Calculated properties

NiTa2O6 (Cmmm) by DFT (PBEsol) (remark: not the ground state) => cell volume per atom 11.2 Å³ per atom [lab value: NiTa2O6 (P42/mnm): volume = 11.33 Å³/atom (diffraction)]
Ti2MoTe6 (C2/m) by rVV10 => cell volume per atom 27.9 Å³ per atom
ordered Ta2V3Ge0.5Si0.5 (P-3m1) by PET-OMat-S (machine-learned potential) => cell volume per atom 14.9 Å³ per atom
TiTaCo4Ag2 (P-4m2) by DFT-LDA => cell volume per atom 12.5 Å³ per atom
stannite-type Cu2ZnGeTe4 by vdW-DF-cx => cell volume per atom 27.3 Å³ per atom
YLu2As3 (I4/mmm) by DFT (PBEsol) => cell volume per atom 22.7 Å³ per atom
C3H6S (P21/c) by rVV10 (remark: doubtful) => cell volume per atom 9.8 Å³ per atom
SbTeSe4 (C2/c) by r2SCAN+D3(BJ) => cell volume per atom 26.9 Å³ per atom
Ti5Nb (P6/mmm) by r2SCAN meta-GGA => cell volume per atom 17.3 Å³ per atom
fluorite-type AuIn2 by r2SCAN+SOC => cell volume per atom 23.4 Å³ per atom [lab value: volume = 22.91 Å³/atom (diffraction)]
NiLi8 (I4/mmm) by DFT (PBEsol) => cell volume per atom 16.6 Å³ per atom
Y2Mn3CoPb4 (P-4m2) by DFT (PBEsol) (remark: not the ground state; doubtful: two programs disagree under PBEsol) => cell volume per atom 21.0 Å³ per atom
Mg3Hg3S4Se2 (P3m1) by HSE06 hybrid DFT => cell volume per atom 25.5 Å³ per atom
RuCo3Ag (R3m), pressurized to 2 GPa by DFT (PBEsol) => cell volume per atom 12.3 Å³ per atom
Ti3NbC2N2 (R3m) by r2SCAN meta-GGA => cell volume per atom 10.1 Å³ per atom
InGa2Te3 (C2/m) by PET-OMAD-S+D3(BJ) (machine-learned potential) => cell volume per atom 29.0 Å³ per atom
NpCuPO (P4/nmm), +1.6% uniaxial strain along [001] by r2SCAN meta-GGA => cell volume per atom 14.9 Å³ per atom [lab value: unstrained NpCuPO (P4/nmm): volume = 14.57 Å³/atom (100 K, diffraction)]
Mo3VS2Se6 (Pm) by rev-vdW-DF2 => cell volume per atom 19.6 Å³ per atom
MgPtNiIn (F-43m), pressurized to 2 GPa by DFT (PBEsol) => cell volume per atom 15.2 Å³ per atom
Ti5Mo3C2N2 (C2) by DFT (PBEsol) => cell volume per atom 12.4 Å³ per atom
MoCo3 (R-3m) by DFT (PBEsol) => cell volume per atom 11.1 Å³ per atom [lab value: MoCo3 (P63/mmc): volume = 11.69 Å³/atom (diffraction)]
ordered Si0.5Ge0.125Sn0.375 (P3m1), -1.6% biaxial strain parallel to (0001) by DFT (PBEsol) => cell volume per atom 24.8 Å³ per atom
LuAuTe2 (R-3m) by DFT (PBEsol) => cell volume per atom 26.7 Å³ per atom
ordered Fe2In0.5Ga0.5N (P-6m2) by r2SCAN meta-GGA (remark: doubtful) => cell volume per atom 11.4 Å³ per atom
ZnBe2S3 (Cc) by DFT (PBEsol) => cell volume per atom 15.8 Å³ per atom
Zr8NiRuGa2 (P422) by MACE-MPA-0 (machine-learned potential) => cell volume per atom 20.0 Å³ per atom
bismuthinite (Bi2S3) (Pnma) by rev-vdW-DF2 => cell volume per atom 24.9 Å³ per atom [lab value: volume = 25.35 Å³/atom (diffraction)]
thortveitite-type In2Si2O7 by HSE06 hybrid DFT => cell volume per atom 12.0 Å³ per atom [lab value: volume = 11.89 Å³/atom (300 K, diffraction)]
Fe3Pt2Ni (C2/m), pressurized to 6 GPa by MACE-MPA-0 (machine-learned potential) => cell volume per atom 13.0 Å³ per atom
Pd2AuTe6 (P-31m), -1.2% biaxial strain in the (0001) plane by DFT (PBEsol) => cell volume per atom 24.1 Å³ per atom
quaternary Heusler CrFeCoGe, -0.8% biaxial strain parallel to (001) by DFT-LDA => cell volume per atom 10.8 Å³ per atom
Co3Ir3Al5Ge (Cmm2) by r2SCAN meta-GGA => cell volume per atom 12.5 Å³ per atom